Computed values

formula & symmetry & case & functional & remark & result & experiment \\
\hline
ruthenium iridium oxide RuIrO$_4$ & #65 & - & r2SCAN & - & modulus of elasticity in shear 108 GPa; E 288 GPa & - \\
LiVO3 & R-3 & (0001) surface & r2SCAN & - & surface energy γ 0.41 J/m^2 & - \\
inverse spinel SnZn$_2$O$_4$ & #74 & - & HSE06 & - & calculated lowest direct bandgap 2.81 eV & - \\
magnesium zinc sulfide MgZn$_4$S$_5$ & #36 & - & r2SCAN & - & modulus of elasticity in shear 31 GPa; E 82 GPa & - \\
Fe$_2$Mo Laves phase(11$\bar{2}$3) surface & - & - & r2SCAN & - & surface energy γ 2.78 J/m^2 & - \\
CaFe2O4-type Y$_2$SrO$_4$ & - & - & harmonic phonons in HSE06 (as a correction to r2SCAN's) & - & HSE06 rms displacement of O along one axis at 298 K 0.082 Å; average vibrational frequency of oxygen atoms with the HSE06 hybrid functional 370 1/cm & - \\
SrSn3Se4 & Pm & - & optB86b-vdW & - & formation energy -0.87 eV atom⁻¹ & - \\
Ce-Ni-Zn compound CeNi$_4$Zn$_8$ & #139 & - & r2SCAN & - & calculated bandgap energy 0.00 eV & - \\
Mn-Ni-Al compound MnNiAl$_2$ & #123 & (103) face & r2SCAN & - & WF 4.41 eV & - \\
Ba2In2O5 & Ima2 & - & r2SCAN's bands fitted to HSE06's (with spin-orbit coupling) & - & HSE06 band gap of the underlying bands, including spin–orbit coupling 2.19 eV & - \\
Ba2Ti6O11N2 & Cm & - & r2SCANh & - & electronic dielectric constant 5.37; wavenumber of the lowest optical phonon at the Γ point 76 1/cm; highest phonon frequency at Γ with the non-analytical term correction 904 1/cm & - \\
barium bismuth oxide Ba$_5$Bi$_2$O$_2$ & #46 & (010) face & r2SCAN+rVV10 & - & surface energy γ 0.59 J/m^2 & - \\
Bi$_{2}$AlSe$_{4}$Br & C2/m, no. 12 & - & derived from AMSET without the carriers' screening of phonons (r2SCAN's bands fitted to HSE06's, with spin-orbit coupling), and from the phonons' Boltzmann equation (r2SCAN+rVV10) & - & maximum n-type thermoelectric figure of merit at 600 K (κ$_L$ scaled from 300 K) 0.447 & - \\
Li-Pd compound Li$_3$Pd$_4$ & #148 & - & phonons alone in r2SCAN, at 300 K & - & electron mean free path λ at room temperature (r2SCAN, with any SOC correction) 12.6 nm; phonon contribution to the electrical resistivity at room temperature at the r2SCAN level, with any spin-orbit coupling (SOC) correction included 13.92 μΩ-cm & - \\
Zr-Pd-Zn compound ZrPd$_6$Zn & #123 & - & r2SCAN, with independent particles & - & film k at 248 nm 2.27; thin-film refractive index (n) at λ = 248 nm 1.46 & - \\
copper rhodium tin sulfide CuRhSnS$_4$ & #74 & - & HSE06 & - & calculated bandgap energy 1.56 eV & - \\
Ca3Al2Sn2SiO12 & I41/acd & - & r2SCAN & - & aa component of the lattice thermal conductivity tensor at room temperature (BTE with r2SCAN force constants) 6.64 W/(m·K); κ$_{ph}$(300 K) parallel to b from the Peierls–Boltzmann equation at the r²SCAN level 6.64 W/(m·K); phonon thermal conductivity along the c axis at room temperature from r2SCAN Boltzmann transport calculations 7.28 W/(m·K); phonon MFP at 50% of cumulative κ$_L$ at room temperature from the Boltzmann transport equation with r2SCAN 62.5 nm; average lattice thermal conductivity κ$_L$ at room temperature without isotope scattering (Boltzmann transport equation, r2SCAN) 6.91 W/(m·K); Γ$_{4ph}$/Γ$_{total}$ of heat-carrying phonons at room temperature (r2SCAN, BTE) 3.7 % & - \\
Zr2Au & I4/mmm & - & r2SCAN & - & volume 21.1 Å³/atom & volume = 20.52 Å³/atom (diffraction) \\
SbTeSe$_4$ & #10 & - & r2SCAN & - & minimum plasma frequency over all directions 2.59 eV; max. eigenvalue of the ω$_p$ tensor 3.00 eV; plasma frequency along the a axis 2.83 eV; plasma energy along the b direction 2.59 eV; ħω_p,c 2.99 eV; root-mean-square Fermi speed ⟨v_F²⟩^(1/2) 4.86 10⁵ m/s & - \\
Hf$_4$CO & #14 & - & r2SCAN+rVV10 & - & crystallographic density D$_x$ 13.19 g/cm³; ΔE vs. competing phases 58 meV atom⁻¹; cohesive energy per atom 7.55 eV atom⁻¹; N(E$_F$) 0.30 per eV per atom & - \\
CuAu-ordered GaAlN2 & P-4m2 & - & HSE06 & - & calculated lowest direct bandgap 4.18 eV; calculated band gap including spin-orbit coupling 4.17 eV; crystallographic density D$_x$ 4.76 g/cm³; ΔE vs. competing phases 19 meV atom⁻¹ & - \\
Bi2NiMnO6 & C2/c & temperature: 300 & Boltzmann equation in the hybrid HSE06 & - & average fractional linewidth Γ/ω at room temperature from the HSE06 phonon BTE 3.47 %; coherence (tunnelling) conductivity normalised to total κ$_L$ at room temperature (HSE06 + BTE) 20.47 % & - \\
SnCaTeO$_6$ & #149 & - & HSE06 & - & calculated lowest direct bandgap 4.84 eV; calculated band gap including spin-orbit coupling 4.58 eV & - \\
Ge$_5$Te$_6$ & #15 & - & r2SCAN & - & formation energy -0.01 eV atom⁻¹ & - \\
Ca4Bi3 & I-43d & - & r2SCAN & - & calculated bandgap energy 0.00 eV & - \\
strontium indium phosphide Sr$_3$In$_2$P$_4$ & #58 & temperature: 600, bands: hse06, carriers: electrons, doping: 19 & phonons at Γ and the response to a field (r2SCAN+rVV10) & - & static dielectric constant used in AMSET 15.7; ħω_po 31 meV & - \\
Sr2MnRuO6 & I4/m & (211) surface & r2SCAN & - & surface energy γ 1.31 J/m^2 & - \\
SnCdCu$_2$Te$_2$Se$_2$ & #42 & - & Boltzmann equation in r2SCAN & without scattering by electrons & max-to-min anisotropy ratio of the phonon thermal conductivity at room temperature from r²SCAN BTE calculations 1.22; lattice contribution to the thermal conductivity along the least conducting axis at room temperature, calculated by solving the BTE with the r²SCAN functional 3.64 W/(m·K); average lattice thermal conductivity at room temperature from the Boltzmann transport equation with r2SCAN 4.13 W/(m·K) & - \\
Sc-Zn-In compound Sc$_4$ZnIn$_3$ & #123 & - & r2SCAN & - & modulus of elasticity in shear 37 GPa; E 96 GPa & - \\
calcium aluminum oxide CaAl$_2$O$_4$ & #11 & - & HSE06 & - & BTE-calculated a-axis lattice thermal conductivity κ$_L$ at room temperature at the HSE06 level 20.89 W/(m·K); κ$_{ph}$,b (300 K, HSE06 BTE) 15.45 W/(m·K); lattice thermal conductivity along the c axis at room temperature (BTE, HSE06) 11.87 W/(m·K); cutoff MFP giving half of the total lattice thermal conductivity at room temperature by the BTE with the HSE06 hybrid functional 38.9 nm; average lattice thermal conductivity without isotope scattering at room temperature from the Boltzmann transport equation using HSE06 16.09 W/(m·K); four-phonon scattering fraction for heat-carrying phonons at room temperature (BTE, HSE06) 3.7 % & - \\
Ag3AsS4 & Pmn21 & - & r2SCAN & - & crystallographic density D$_x$ 4.84 g/cm³; ΔE vs. competing phases -2 meV atom⁻¹; cohesive energy per atom 3.06 eV atom⁻¹ & - \\
TaNbO4 & I41/a & - & HSE06 & - & ε$_s$ 23.8 & - \\